GdNiSb (F-43m): calculated and measured properties

### Lattice constant a
| source | value | notes |
|---|---|---|
| GGA-PBE | 6.409 Å | calculated |
| GGA-PBEsol | 6.31 Å | calculated |
| measured | 6.324 Å | powder |